formula	symmetry	system	method	remark	theoretical bandgap energy [eV]	measured
Ba2SnTiO6	P4/mmm	at 4 GPa	DFT (PBE)	doubtful	1.83	-
Ga3AsSb2	No. 119	-	DFT (PBE)	-	0.00	-
rocksalt MgSe	-	+0.75% uniaxial strain along [110]	GW (G₀W₀@PBE)	-	2.75	unstrained MgSe (zinc blende, F-43m): band gap 4.05 eV (300 K)
Ge7S3Se4	No. 160	R3m order with 14% unlike pairs	r2SCAN meta-GGA	-	0.37	-
Bi2WO6	No. 41	-	r2SCAN meta-GGA	-	2.08	-
InAl3C3	No. 187	-0.5% uniaxial strain along [0001]	DFT-LDA	-	0.00	-
In3AlN4	No. 156	-	PBE0@PBE	-	1.81	-
HfZrTiSe6	-	sheet	HSE06 hybrid DFT	-	0.90	-
EuTiO3	Pm-3m	+2.4% biaxial strain in the (110) plane	rSCAN	-	0.00	-
InAl2Sb3	P3m1	-	GW (G₀W₀@PBE)	-	0.96	-
LiCl	P63/mmc	-	HSE06@PBE	-	6.44	LiCl (phase not stated): band gap 9.4 eV (minimum gap)
In4GaSb5	No. 160	at 3 GPa	DFT-LDA	-	0.00	Ga0.2In0.8Sb (alloy, F-43m) at ambient pressure: band gap 0.23 eV (polycrystal, 300 K, electrical and optical)
Ga4B2N3P3	No. 156	on the lattice of Al4B2N3P3	SCAN	-	0.00	-
MgZn2O3	No. 186	-	PBE0	-	3.70	MgZn2O3 (alloy, P63mc): band gap 3.99 eV (film, optical transmission)
W2Mo2SSe7	No. 156	-1% biaxial strain in the (0001) plane	PBE+D3(BJ)	-	0.68	-
Cd3ZnF8	-	2D form	HSE06@PBE	-	6.21	-